DFT results

When Al2CoFe3 (space group P-3m1, #164) is calculated with r2SCAN meta-GGA, the volume is 11.9 Å³/atom. When Br6Cs2Sb (space group R-3m, #166) is calculated with r2SCAN meta-GGA, the volume is 36.9 Å³/atom. We ran r2SCAN meta-GGA on BaClLuO2 (space group Pnma, #62) and found that its volume is 19.4 Å³/atom. When B4Co2LaNi2 (space group P-4, #81) is calculated with DFT (PBE), the volume is 10.9 Å³/atom. We ran DFT (PBE) on LaMgRh (space group P-62m) and found that its volume is 22.9 Å³/atom. In experiments on LaMgRh (Pnma), the volume is 22.64 Å³/atom (diffraction). We ran r2SCAN+rVV10 on 1T'-TaTe2 (space group C2/m) and found that its volume is 26.7 Å³/atom. Experiment gives it a volume of 26.32 Å³/atom (diffraction). We ran r2SCAN meta-GGA on Cr2F6Li (space group P42/mnm, #136) and found that its volume is 11.3 Å³/atom. When Fe6Ga2Ge4Ti (space group P6/mmm, #191) is calculated with r2SCAN meta-GGA, the volume is 13.7 Å³/atom.